formula	space group	case	functional	remark	result	measured
wurtzite AlN with Li on 8.33% of the cation sites and V on 8.33% of the cation sites	-	stress-free, one quasi-random Al40Li4V4N48 cell	DFT (r2SCAN)	not checked against measurements; only r2SCAN+rVV10 found the lowest electronic state	cell length a 3.139 Å; lattice parameter c 4.950 Å	-
B20 PtAl	-	-	DFT (r2SCAN)	-	cell length a 4.880 Å	a = 4.85 Å (cubic)
rock salt GaN with Zn on 25% of the cation sites and Ti on 25% of the cation sites	-	stress-free, one quasi-random Ga24Zn12Ti12N48 cell	DFT (LDA)	not checked against measurements	cell length a 4.214 Å	-
wurtzite GaN with Ca on 25% of the cation sites and Sn on 25% of the cation sites	-	stress-free, one quasi-random Ga24Ca12Sn12N48 cell	DFT (LDA)	not checked against measurements	cell length a 3.383 Å; lattice parameter c 5.371 Å	-
rock-salt MgO with 2 Be for Mg in 16 formula units	-	one quasi-random cell, (001) film clamped to the lattice of NbN, space group P1, pseudocubic axes a ≤ b	r2SCAN+rVV10	not checked against measurements	a-axis length 4.399 Å; b lattice parameter 4.416 Å; c 4.026 Å; volume per f.u. 19.55 Å^3; maximum angular distortion of the unit cell from 90° 0.7 °	-
Ga0.75Sc0.25N with 16.7% cation-site Y doping in the layered-hexagonal (h-BN-type) phase, layers held planar	-	no applied stress, one SQS realization with cell contents Ga28Sc12Y8N48	r2SCAN+rVV10	not checked against measurements	cell length a 3.530 Å; lattice parameter c 4.644 Å	-
rutile TiO2/SiO2 (100) superlattice	-	5 cation planes alternating with 1, zero external stress, symmetry P2/m, a, b, c directions of undistorted rutile	DFT (PBEsol)	not checked against measurements	a-axis length 4.553 Å; b lattice parameter 4.518 Å; c 2.895 Å; volume per f.u. 29.77 Å^3; maximum angular distortion of the unit cell from 90° 0.4 °	-
lithium- and hafnium-codoped wurtzite AlN, with 4.17% and 8.33% of cation sites occupied, respectively	-	no applied stress, one SQS realization with cell contents Al42Hf4Li2N48	hybrid DFT (HSE06)	not checked against measurements	cell length a 3.155 Å; lattice parameter c 4.994 Å	-
Ag1 Ba1	Pnma	setting with b shortest and a longest	DFT (r2SCAN)	-	cell length a 8.754 Å; b-axis lattice constant 4.971 Å; c 6.647 Å	a = 8.657, b = 4.982, c = 6.651 Å (diffraction, on the paper's own axes)
Ge-doped layered hexagonal Al0.67Sc0.33N with charge-compensating cation vacancies (Ge on 12.5%, vacancies on 4.17% of cation sites), layers held flat	-	no applied stress, one SQS realization with cell contents Al24Sc16Ge6N48	DFT (LDA)	not checked against measurements	cell length a 3.417 Å; lattice parameter c 4.259 Å	-
Ti-doped layered hexagonal Al0.75Sc0.25N with charge-compensating cation vacancies (Ti on 12.5%, vacancies on 4.17% of cation sites), layers held flat	-	no applied stress, one SQS realization with cell contents Al28Sc12Ti6N48	r2SCAN+rVV10	not checked against measurements	cell length a 3.418 Å; lattice parameter c 4.278 Å	-
rock salt ZnO with Mg on 66.7% of the cation sites	-	stress-free, one quasi-random Mg32Zn16O48 cell	DFT (r2SCAN)	not checked against measurements	cell length a 4.226 Å	-